MACE-MPA-0 (machine-learned potential) predicts that ZnV2O6 [Amm2, #38] (remark: without LO-TO splitting) has an ω_max(Γ) of 1020 cm-1. In the lab, ZnV2O6 (C2/m) shows a highest zone-centre phonon of 914 cm⁻¹ (powder, Raman).
GFN1-xTB (tight binding) predicts that Sn4Ge7Si [P3m1, #156] has a lowest zone-centre optic mode frequency (negative when imaginary) of 17.67 cm-1.
evGW@r2SCAN predicts that γ-InSe [R3m, #160] (-3% strain along the [1-100] axis, no transverse cell relaxation) has a calculated electronic band gap of 1.78 eV. Measurements on unstrained InSe (rhombohedral, R3m) find a band gap of 1.32 eV (indirect).
DFT-PBEsol gives Mg3Sc4Ru [P4/mmm, #123] a cell volume per atom of 21.2 Å3/atom.
SevenNet-0 (machine-learned potential) gives NaLi2AgI4 [I-42m, #121] a cell volume per atom of 36.4 Å3/atom.
DFT-r2SCAN gives ZnSiN2 [I-42d, #122] (ε_biax = -2% in the (110) plane) a lowest zone-centre optic mode frequency (negative when imaginary) of 184.9 cm-1, a mean clamped-ion dielectric constant of 4.818 and a long-wavelength index of refraction (isotropic average) of 2.195. Experimentally, ZnSiN2 (Pna21) has a refractive index of 2.205 (film, at 676.4 nm, along c, TE max guided mode, assumed to be n_z).
DFT-r2SCAN gives Ag2ZnCl4 [I-42m, #121] a cell volume per atom of 27.5 Å3/atom.
DFT-PBEsol gives Ga4AlBN6 [R3, #146] a polycrystalline transverse sound velocity of 4.775 km s⁻¹ and an elastic Debye temperature θ_D of 729.0 K.